1. In3NPAs in Imm2: PET-MAD-S 1.6 (machine-learned potential) bulk elastic modulus 79 GPa
2. Bi4Au2YNd in #99: MACE-MPA-0 (machine-learned potential) bulk elastic modulus 57 GPa
3. Pt: r²SCAN bulk elastic modulus 273 GPa; vs observed: bulk modulus 276 GPa (fcc)
4. Zn2AuCuGe2 in #160: PET-OMat-S (machine-learned potential) bulk elastic modulus 85 GPa
5. WVGe2Si2 in #38: PET-OMat-S (machine-learned potential) bulk elastic modulus 166 GPa
6. rocksalt YAs in #225: PBEsol bulk elastic modulus 83 GPa
7. PbSi5C5Sn in #143: PET-OMat-S (machine-learned potential) bulk elastic modulus 141 GPa
8. Ti2LaNaO6 in #123: SevenNet-l3i5 (machine-learned potential) bulk elastic modulus 175 GPa
9. rocksalt RbCl: r2SCAN+D3(BJ) bulk elastic modulus 19 GPa; vs observed: bulk modulus 15.6 GPa (rocksalt, 293 K)
10. Sb3InS3Se3 in #160: PET-OMAD-S+D3(BJ) (machine-learned potential) bulk elastic modulus 47 GPa
11. CaAuAs in P63/mmc: PBE bulk elastic modulus 63 GPa
12. AgCuCl2 in #123: PBE bulk elastic modulus 47 GPa
13. Al8Co4Y in #139: PET-OMat-S (machine-learned potential) bulk elastic modulus 127 GPa
14. ZrHfGeO6 in #156: PBE bulk elastic modulus 224 GPa
15. α-Cr: MACE-MPA-0 (machine-learned potential) bulk elastic modulus 202 GPa; vs observed: bulk modulus 162 GPa (bcc, 298 K, from elastic constants)
16. AgGaTe2 in I-42d: PBE bulk elastic modulus 43 GPa; vs observed: bulk modulus 41.21 GPa (powder)